DFT results

r2SCAN run on NbWMo6 (P4/mmm, #123), neutral Nb vacancy (VNb), periodic cell with 32 atoms finished: mean outward displacement of first-shell atoms from the defect site = -0.034 Å, maximum change in position of a host atom = 0.040 Å
r2SCAN run on SiN2 (Pa-3), Ru substituting for Si, 25% Ru (remark: doubtful: the moment doesn't fit the electron count, so bands are partly filled on this k-mesh) finished: total magnetic moment per cell = 1.863 μB, maximum local spin moment = 1.189 μB
PET-OMat-S (machine-learned potential) run on Y5NiSe4 (I4/m), Br substituting for Se, 1 in 12 finished: ΔE_sub = 1.2 eV
LDA run on ordered HgSe0.75Te0.25 (Pmn21, #31), neutral Hg vacancy (VHg) (site 1 of 3), periodic cell with 32 atoms (remark: doubtful: the moment doesn't fit the electron count, so bands are partly filled on this k-mesh) finished: total magnetic moment per cell = 0.664 μB, maximum local spin moment = 0.093 μB
r2SCAN run on Sr2Zn7Al (P-4m2, #115) finished: DOS within ~0.4 eV of EF = 0.437 states/eV per atom
PBEsol run on Nb5Se4 (I4/m), (110) surface, 20.9 Å film finished: electron work function = 3.7 eV
r2SCAN run on MgCd15Se8Te8 (P3m1) finished: theoretical largest Eg near the Fermi energy = 0.746 eV, theoretical electronic gap between occupied and empty levels = 0.746 eV
HSE06 run on SiGe3C4 (Cm) finished: calculated density = 5.332 g/cm^3, average nearest-neighbor distance ⟨dNN⟩ = 1.927 Å, a = 21.59 Å, length of lattice vector b = 3.183 Å, cell length c = 5.512 Å, conventional unit-cell parameter β = 104.8 °
mBEEF run on Mg3Zn3S4Te2 (P3m1), neutral Mg vacancy (site 3 of 3), 36-atom cell (remark: doubtful) finished: theoretical largest Eg near the Fermi energy = 1.023 eV
HISS run on RhTeBr (R3m) finished: theoretical electronic band gap = 1.8 eV
PBEsol run on Rh5Zn, (101) thin film, slab thickness ca. 10 Å, Miller indices {331} in the underlying cubic lattice, Co substitution at the outermost Rh positions finished: magnetic moment per atom = 0.4 μ_B/atom
r2SCAN run on MgY2Ag5 (I4/mmm, #139), neutral Ag vacancy (VAg) (next to 8 Ag, 2 Mg and 4 Y), 32-atom supercell, referenced to the pure elements finished: E_form = 1.0 eV
PBEsol run on Ti3WAl2C2 (P3m1) (remark: without LO-TO splitting) finished: highest optical phonon frequency at Γ = 700 cm^-1
r2SCAN run on In5Ga2As2Sb5 (R3m, #160), neutral In vacancy (VIn) (site 4 of 5), periodic cell with 42 atoms finished: mean outward displacement of first-shell atoms from the defect site = -0.421 Å, maximum change in position of a host atom = 0.448 Å
PBEsol run on FeCo3Pt(0 1 0) surface (P21/m, #11), d_slab = 3.6 Å finished: electron work function = 4.9 eV
PBEsol run on FrCrN2 (Fd-3m, #227), neutral Cr vacancy (VCr), periodic cell with 32 atoms finished: DOS within ~0.4 eV of EF = 0.195 states/eV per atom
PBEsol run on TiIrZnGa(1 1 0) surface (F-43m, #216), d_slab = 12.9 Å finished: E_surf = 1.7 J/m²
HSE06 run on Ca2HfIr3 (P63/mmc, #194), neutral Ca vacancy (VCa), periodic cell with 36 atoms finished: DOS within ~0.4 eV of EF = 0.441 states/eV per atom
PBEsol+DMFT run on FePt5(10-10) surface (P-62m, #189), d_slab = 16.5 Å finished: maximum dynamically screened moment of a d shell in the paramagnetic state = 2.992 μB, largest instantaneous d-shell magnetic moment = 3.118 μB
r2SCAN run on O12 Sc6 W1 (R-3, rhombohedral), Na substitutional on Sc, 8.33% Na-doped finished: total magnetic moment per cell = 2 μB, maximum local spin moment = 0.482 μB
PBEsol run on SrTiF6, (110) thin film, thickness: approx. 9 Å, indexing: ordered cell finished: a = 6.041 Å, length of lattice vector b = 8.543 Å, average nearest-neighbor distance ⟨dNN⟩ = 1.927 Å, z_max − z_min of the atomic positions = 8.574 Å
PBEsol run on Co3Ni(1 1 1) surface (Pm-3m, #221), d_slab = 10.0 Å finished: magnetic moment per atom = 1.4 μ_B/atom
optPBE-vdW run on delta-WN (P-6m2, #187), La-on-W substitution (LaW), La doping level: 12.5% finished: DOS within ~0.4 eV of EF = 0.445 states/eV per atom
HSE12s run on BaZn2Sb2(10-11) surface (P-3m1, #164), d_slab = 10.5 Å (remark: doubtful: this k-mesh is coarse for a metal) finished: CBM depth below vacuum = 3.1 eV
HSE06 run on Mg2CdSe3 (Cc, #9) finished: average distance d_avg from Mg to the 4 nearest atoms = 2.574 Å
r2SCAN run on La4AgAl(1 1 0) surface (P4/mmm, #123), d_slab = 8.2 Å finished: theoretical electronic band gap = 0.0 eV
HSE06 run on Ca2In8Sn (Cmmm, #65) finished: DOS within ~0.4 eV of EF = 0.434 states/eV per atom
HSE06 run on MgCdSTe (I212121), Cl substituting for S, 1 in 8 (remark: doubtful: it includes the strain energy of another functional's geometry) finished: ΔE_sub = 0.9 eV
r2SCAN run on Pt3Ag2 (P-3m1, #164), Zn-on-Pt substitution (ZnPt) (next to 3 Ag and 9 Pt), substituted fraction x = 1/21 finished: a = 2.771 Å, cell length c = 11.91 Å, ⟨dNN⟩ (dopant site, 12-fold coordination) = 2.806 Å, relative change in volume per atom = -0.244 %
HSE12s run on ordered TaW4.5Mo0.5, (10-10) thin film, slab thickness ca. 8 Å, Miller indices {211} in the underlying cubic lattice, Re substitution at the outermost W positions finished: electron work function = 4.5 eV
HSE06 run on YInO3 (Pnma), (100) surface, 8.7 Å film finished: theoretical electronic band gap = 3.3 eV [measured: bulk YInO3 (P63cm): band gap = 3.8 eV (powder, diffuse reflectance edge)]
HSE06 run on infinite-layer SrCuO2, Cr-on-Cu substitution (CrCu), substituted fraction x = 1/8 (remark: doubtful: differences from other cells or methods may come from unequal k-meshes, smearings or other settings) finished: maximum local spin moment = 3.063 μB